Simulation summary

At the PBEsol level, Hf2Nb3V3S12 (P1) shows a volume per atom of 19.4 Å³/atom. According to r2SCAN, wurtzite GaAs (P6₃mc) has a volume per atom of 22.7 Å³/atom. Experimentally, GaAs (F-43m) has a volume of 22.59 Å³/atom (diffraction). At the SevenNet-0+D3(BJ) (machine-learned potential) level, RbTaO₃ (rubidium tantalum oxide) (Cmmm) shows a volume per atom of 14.1 Å³/atom. As measured, RbTaO3 (C2/m) has a volume of 16.53 Å³/atom (diffraction). At the LDA level, the La-Rh compound La₂Rh (R3̄m) (-0.8% biaxial strain in the (0001) plane) (remark: doubtful: it relaxed to a cell whose proportions differ from the given one's by over 8%) shows a volume per atom of 28.1 Å³/atom. According to HSE06+D3(BJ), HfMoS₃Te (P3m1) (at 4 GPa) has a volume per atom of 18.5 Å³/atom. At the r2SCAN level, KTlSr2Br6 (R3) shows a volume per atom of 39.0 Å³/atom. According to r2SCAN, ScZrV₂As₂ (scandium zirconium vanadium arsenide) (I4mm) has a volume per atom of 16.5 Å³/atom. At the PBEsol level, CuAlS₂ (copper aluminum sulfide) (P6₃/mmc) shows a volume per atom of 18.2 Å³/atom. In experiments on CuAlS2 (I-42d), the volume is 18.57 Å³/atom (diffraction). According to LDA, Sn2Ge2STe3 (Pm) has a volume per atom of 26.9 Å³/atom. According to r2SCAN-L, MgCdZnS₃ (magnesium cadmium zinc sulfide) (R3m) has a volume per atom of 22.4 Å³/atom. According to r2SCAN, Al₄ZrTiO₁₀ (aluminum zirconium titanium oxide) (Amm2) has a volume per atom of 10.6 Å³/atom. According to LC-ωPBE, MgO (magnesium oxide) has a volume per atom of 9.2 Å³/atom. When MgO (Fm-3m) is measured, the volume is 9.35 Å³/atom (300 K, diffraction). According to MACE-MPA-0 (machine-learned potential), Co₂Zn₂Ge (cobalt zinc germanide) (P3̄m1) (-2.4% uniaxial strain along [11-20]) has a volume per atom of 13.7 Å³/atom. At the HSE06 level, Cu3Ni3Sn2 (Fmmm) (+1.5% biaxial strain in the (100) plane) shows a volume per atom of 13.4 Å³/atom. According to HSE06, La3GeSeS (C2) has a volume per atom of 28.2 Å³/atom. According to r2SCAN, Tl₂TeCl₂Br₄ (I4/m) has a volume per atom of 32.4 Å³/atom. At the r2SCAN+rVV10 level, the Nb-V-Al compound NbV₂Al (I4/mmm) shows a volume per atom of 15.0 Å³/atom. According to SCAN, Ag₃B (silver boride) (P6₃22) has a volume per atom of 15.2 Å³/atom. According to N12, ScGa2AlN4 (Pmm2) (+2% uniaxial strain along [100]) has a volume per atom of 11.7 Å³/atom. At the vdW-DF3-opt1 level, CsLiCu₂Br₄ (cesium lithium copper bromide) (I222) (-0.5% uniaxial strain along [100]) shows a volume per atom of 29.7 Å³/atom. According to SevenNet-0 (machine-learned potential), Ga₃Al₂P₂Sb₃ (R3m) has a volume per atom of 25.7 Å³/atom. According to rev-vdW-DF2, K₂GeClBr₃ (Immm) has a volume per atom of 33.7 Å³/atom. According to HSE06, the V-Sn compound VSn (I4/mmm) has a volume per atom of 18.7 Å³/atom. According to HSE06, Ni2AuIn (P4/mmm) has a volume per atom of 14.4 Å³/atom.